Simulation summary

| Formula | Space group | System | Theory | Remark | Energy of formation [eV/atom] | experimental value |
|---|---|---|---|---|---|---|
| Pb7S6Se | C2/m | - | r2SCAN | - | -0.69 | - |
| NaCuAs | P63/mmc | - | PET-OMat-S (machine-learned potential) | - | -0.20 | - |
| Fe3Re | P6_3/mmc | - | PBE | doubtful: it includes the strain energy of another functional's geometry | 0.01 | - |
| ordered NbAs0.5P0.5 | Imm2 | - | r2SCAN | - | -0.95 | - |
| CdZn3O4 | Pm | - | revPBE+D3(BJ) | - | -1.20 | - |
| Cd2CaSb2 | P-3m1 | - | MACE-MPA-0 (machine-learned potential) | - | -0.47 | - |
| AlAgRuTi | F-43m | - | PBE | - | -0.32 | - |
| ordered W0.5Mo0.5S2 | C2/m | atomically thin sheet, number of layers: 1 | PBE+D3(BJ) | - | -0.90 | - |
| NiLa2S4 | I4/mmm | - | r2SCAN | doubtful: it includes the strain energy of another functional's geometry | -1.76 | - |
| SbTaSe4 | Cm | - | LDA | doubtful: it includes the strain energy of another functional's geometry | -0.39 | - |
| Ru9WNbTa | P3m1 | - | PBEsol | - | -0.11 | - |
| Pb4O2SeTe | P2/m | - | MACE-MPA-0 (machine-learned potential) | - | -0.66 | - |
| rock-salt KCl | Fm-3m | - | SevenNet-l3i5 (machine-learned potential) | - | -2.01 | formation enthalpy = -436.75 kJ/mol (298.15 K) |
| α-TiNI | - | - | PBE+D3(BJ) | - | -1.33 | - |
| GeBiSbTe4 | R3m | - | optB88-vdW | - | -0.15 | - |
| cotunnite-type BaH2 | - | - | r2SCAN | doubtful: it includes the strain energy of another functional's geometry | -0.61 | formation enthalpy = -179 kJ/mol (at 298 K, by solution calorimetry) |
| Bi3SbS3Te3 | Cm | - | PET-MAD-S 1.6+D3(BJ) (machine-learned potential) | - | -0.30 | - |
| Nb3ZrPb2Ba2O12 | I4mm | - | RPBE | doubtful: it includes the strain energy of another functional's geometry | -2.41 | - |
| MgGeTi2O6 | R3 | - | LDA | doubtful: it includes the strain energy of another functional's geometry | -2.90 | - |
| RbKGeF6 | P3m1 | - | PBE | - | -2.74 | - |
| WMo3S4Se4 | R3m | atomically thin sheet, number of layers: 1 | r2SCAN+D3(BJ) | - | -0.78 | - |
| Mo3ReS8 | Cm | - | optB86b-vdW | doubtful: it includes the strain energy of another functional's geometry | -0.89 | - |
| Mg2GeO4 | I-42d | - | PBEsol | - | -2.38 | - |
| InAgBr4 | P2_1/c | - | PET-OMat-S+D3(BJ) (machine-learned potential) | - | -0.88 | - |